Simulation summary

PBE gives As6 B1 Ga5 (space group Cm) a volume of 22 A^3/atom. PBE gives Cs4 Pb1 Se6 Sn1 (space group Cm) a volume of 43 A^3/atom. rVV10 gives In4 S3 Te3 (space group C2/m) a volume of 29 A^3/atom. PBE predicts that CrPAs (space group C2/m) has a volume of 14 A^3/atom. optB88-vdW gives ZrSSe (space group P3m1) a volume of 24 A^3/atom. PET-OMat-S (machine-learned potential) predicts that Al2 As1 Ga1 Sb2 (space group P3m1) has a volume of 28 A^3/atom. PBEsol predicts that CaPd2Si2 (space group I4/mmm) has a volume of 17 A^3/atom. PET-OMat-S (machine-learned potential) predicts that Pb2HfZrO6 (space group P4mm) (+2% biaxial strain in the (100) plane) has a volume of 15 A^3/atom. Stillinger-Weber (force field) gives CdZnS2 (space group P-4m2) (-3% uniaxial strain along [100]) a volume of 22 A^3/atom. PBEsol predicts that Al1 As2 Ga1 (space group P3m1) (+1.5% biaxial strain in the (0001) plane) has a volume of 24 A^3/atom. MACE-MPA-0 (machine-learned potential) gives Al2 Cu1 Ni3 (space group P-6m2) a volume of 12 A^3/atom. LDA predicts that bcc wolfram has a volume of 15 A^3/atom. In the lab, W (Im-3m) shows a volume of 15.85 Å³/atom (298 K, diffraction). MACE-MPA-0 (machine-learned potential) gives Ag3 Mo1 (space group Fm-3m) (remark: not the ground state) a volume of 18 A^3/atom. MACE-MPA-0 (machine-learned potential) predicts that O2 Sn1 Zn1 (space group Pm) (at 16 GPa) has a volume of 13 A^3/atom. SCC-DFTB (tight binding) predicts that metallic silver (space group Fm-3m) (at 9 GPa) has a volume of 18 A^3/atom. In the lab, Ag (Fm-3m) at ambient pressure shows a volume of 17.05 Å³/atom (293 K, diffraction). PBE predicts that BaDy2NiS5 (space group I4/mcm) has a volume of 22 A^3/atom. PBEsol predicts that Co3NiSi8 (space group C2/m) (-0.5% biaxial strain in the (001) plane) has a volume of 13 A^3/atom. PBE gives Al3 As1 P1 Sb1 (space group P3m1) (at 4 GPa) a volume of 23 A^3/atom. PBE gives Al3 B1 N4 (space group P-43m) a volume of 9 A^3/atom. PET-OMAD-S (machine-learned potential) gives rock salt strontium monotelluride a volume of 36 A^3/atom. PET-OMat-S (machine-learned potential) predicts that Cu7 Mn1 Sb4 (space group Amm2) has a volume of 17 A^3/atom. PET-OMAD-S (machine-learned potential) gives Al1 Li1 O6 Ti2 (space group Pmm2) a volume of 12 A^3/atom. MACE-MPA-0 (machine-learned potential) predicts that Co1 Fe1 Mn1 Ni5 (space group Pmm2) has a volume of 11 A^3/atom. MEAM (force field) predicts that Co4 Mn3 (space group R-3m) (-1% biaxial strain in the (0001) plane) has a volume of 11 A^3/atom. r2SCAN gives C (space group Ia-3) a volume of 6 A^3/atom. Experiment gives C (Fd-3m) a volume of 5.67 Å³/atom (283 K, diffraction). PET-OMAD-S (machine-learned potential) predicts that Co1 Fe1 (space group P-6m2) (+1% uniaxial strain along [0001]) has a volume of 10 A^3/atom. When unstrained Co1 Fe1 (Pm-3m) is measured, the volume is 11.66 Å³/atom (diffraction). PBEsol predicts that wurtzite indium mononitride (-3.6% biaxial strain in the (11-20) plane) has a volume of 15 A^3/atom. In the lab, unstrained InN (P63mc) shows a volume of 15.39 Å³/atom (diffraction). r2SCAN predicts that Hf3 O10 Ti2 (space group I4/mmm) has a volume of 10 A^3/atom. PET-OMAD-S (machine-learned potential) gives Mg1 O2 Zn1 (space group Cm) (+1.5% uniaxial strain along [100]) a volume of 12 A^3/atom. PBE predicts that Fe4 Ga2 Nb1 Ta1 (space group R-3m) has a volume of 13 A^3/atom. r2SCAN predicts that Mg1 Ni2 P1 (space group Pnma) has a volume of 13 A^3/atom. PBE predicts that HfVSi4 (space group Amm2) has a volume of 15 A^3/atom.